Calculated properties

Ru$_{2}$PtNi in Cmmm, #65, under biaxial strain of +2.4% in the (100) plane, other dimensions fixed
functional: GGA-PBEsol
average DOS within approximately ±0.2 eV of the Fermi level: 1.601 states/eV per atom
Fermi velocity averaged over the Fermi surface: 3.320 10⁵ m/s
isotropically averaged Drude plasma energy: 7.170 eV
product of resistivity and electron mean free path, averaged over directions: 4.303 10⁻¹⁶ Ω m²
E$_{strain}$: 30.10 meV atom⁻¹
mean in-plane stress (negative in compression): 14.13 GPa

KRb2YI6 in R-3
functional: TPSSh
calculated bandgap: 4.43 eV

Rb$_{2}$YScS$_{4}$ in P$\bar{3}$m1, #164
functional: PET-MAD-S 1.6 (machine-learned potential)
cell volume per atom: 25.9 Å³ per atom

CsMg4PAs2 in P4/mmm
functional: GGA-PBEsol
second-order elastic constant C$_{13}$: 11.04 GPa
second-order elastic constant C$_{33}$: 42.01 GPa
second-order elastic constant C$_{44}$: 12.34 GPa
Poisson's ratio ν$_{H}$ in the Hill approximation: 0.218
longitudinal wave speed c$_{L}$ in a polycrystal: 4.151 km/s
polycrystalline transverse sound velocity: 2.493 km/s

LaPtGe2Si in I4mm
functional: GGA-PBEsol
average DOS within approximately ±0.2 eV of the Fermi level: 0.274 states/eV per atom
isotropically averaged Drude plasma energy: 4.637 eV
in-plane Drude plasma frequency: 5.263 eV
Drude ħω_p (c-axis component): 3.017 eV
product of resistivity and electron mean free path, averaged over directions: 18.42 10⁻¹⁶ Ω m²
bulk resistivity × MFP, basal plane: 14.59 10⁻¹⁶ Ω m²

Cd3GeN in Pm-3m, on the lattice of Mg3GeN
functional: r²SCAN
average DOS within approximately ±0.2 eV of the Fermi level: 0.376 states/eV per atom

HgZn3S3Te in P3m1
functional: PET-MAD-S 1.6 (machine-learned potential)
Voigt–Reuss–Hill shear modulus: 23.50 GPa
isotropic Young's modulus in the Voigt–Reuss–Hill (VRH) scheme: 62.45 GPa
second-order elastic constant C$_{11}$: 90.01 GPa
second-order elastic constant C$_{12}$: 45.57 GPa
second-order elastic constant C$_{13}$: 39.98 GPa
second-order elastic constant C$_{33}$: 117.6 GPa

ScAgCuAl in F-43m
functional: LDA
average DOS within approximately ±0.2 eV of the Fermi level: 0.395 states/eV per atom
Fermi velocity averaged over the Fermi surface: 5.749 10⁵ m/s

CaCu$_{2}$Si in R$\bar{3}$m, #166
functional: GGA-PBEsol
θ$_{D}$ from elastic constants: 373.5 K

chalcopyrite silver aluminum diselenide in I$\bar{4}$2d, #122, +2% [001] uniaxial strain
functional: GGA-PBEsol
lowest Γ-point phonon frequency excluding acoustic modes (imaginary reported as negative): 27.08 cm^-1

HfSnS$_{2}$Te$_{2}$ in P3m1, #156, uniaxially strained by +3% along [11$\bar{2}$0], zero transverse strain
functional: r2SCAN+D3(BJ)
average DOS within approximately ±0.2 eV of the Fermi level: 0.155 states/eV per atom
E$_{strain}$: 6.780 meV atom⁻¹
uniaxial stress (+ tensile, − compressive): 2.577 GPa

Sn2C3 in I-4m2
functional: GGA-PBEsol
cell volume per atom: 13.7 Å³ per atom

Al2Si2O7 in C2/m
functional: r2SCAN+D3(BJ)-ATM
calculated bandgap: 6.28 eV

AgCuAl2Te4 in I-4, +1% biaxial strain in the (100) plane
functional: GGA-PBEsol
E$_{strain}$: 1.073 meV atom⁻¹
mean in-plane stress (negative in compression): 0.603 GPa

Sr$_{2}$Sc in R$\bar{3}$m, #166
functional: HSE
second-order elastic constant C$_{13}$: 12.01 GPa
second-order elastic constant C$_{33}$: 27.39 GPa
second-order elastic constant C$_{44}$: 7.59 GPa
Poisson's ratio ν$_{H}$ in the Hill approximation: 0.339
longitudinal wave speed c$_{L}$ in a polycrystal: 2.982 km/s
polycrystalline transverse sound velocity: 1.472 km/s

ordered Zr$_{0.5}$Ti$_{0.5}$SeTe in P3m1, #156
functional: r2SCAN+rVV10
remark: doubtful: it includes the strain energy of another functional's geometry
formation energy from the elements: -1.18 eV/atom

ordered Mg$_{0.2}$Zn$_{0.8}$S$_{0.6}$Se$_{0.4}$ in R3m, #160, +1.2% [1$\bar{1}$00] uniaxial strain
functional: HSE
calculated bandgap: 2.57 eV

ZrNbSi$_{2}$ in P2$_{1}$/m, #11
functional: r²SCAN
formation energy from the elements: -0.78 eV/atom

C11b Ti$_{2}$Pd, -3% (100) biaxial strain
functional: r2SCAN+D3(BJ)
cell volume per atom: 15.1 Å³ per atom
measured: unstrained Ti2Pd (I4/mmm): volume = 16.00 Å³/atom (diffraction)

Zr$_{2}$GaC in P6$_{3}$/mmc, #194
functional: GGA-PBEsol
remark: without LO-TO splitting
top zone-centre optical mode: 582 cm^-1

Y$_{5}$B in C2/m, #12
functional: HSE
remark: doubtful: it relaxed to a cell whose proportions differ from the given one's by over 8%
cell volume per atom: 29.9 Å³ per atom

Gd3CuO6 in P-1
functional: GGA-PBEsol
remark: without LO-TO splitting
top zone-centre optical mode: 625 cm^-1

Hf$_{2}$TiN$_{2}$ in R$\bar{3}$m, #166
functional: HSE03+SOC
calculated bandgap: 0.00 eV

LuFCl$_{2}$ in C2/c, #15, under an applied pressure of 4 GPa
functional: HSE
calculated bandgap: 6.42 eV